Calculated properties

At the r²SCAN + SOC level, LiBaSF (space group P4/nmm) shows a r²SCAN bandgap including SOC of 4.04 eV. At the r²SCAN + SOC level, ordered Rb<sub>0.25</sub>Li<sub>0.75</sub>PaO<sub>3</sub> (space group Im-3) shows a r²SCAN bandgap including SOC of 2.97 eV. Experimentally, Rb2LiVO4 (Cmc21) has an optical gap of 3.8 eV (at an unstated temperature, by diffuse reflectance, on a polycrystalline sample). At the r²SCAN + SOC level, Rb<sub>2</sub>LiVO<sub>4</sub> (space group Cmc2<sub>1</sub>) shows a r²SCAN bandgap including SOC of 4.39 eV. According to r²SCAN + SOC, BaBiBSe4 (space group P21/m) has a r²SCAN bandgap including SOC of 1.12 eV.